Computed values

YCaIO6 (space group P-31c) | DFT (r2SCAN) | formation energy: -2.10 eV per atom
CaB2O4 (space group P21/c) | DFT (r2SCAN) | atomic volume: 9.0 Å3/atom [experiment: CaB2O4 (Pccn): volume 10.35 Å³/atom (diffraction)]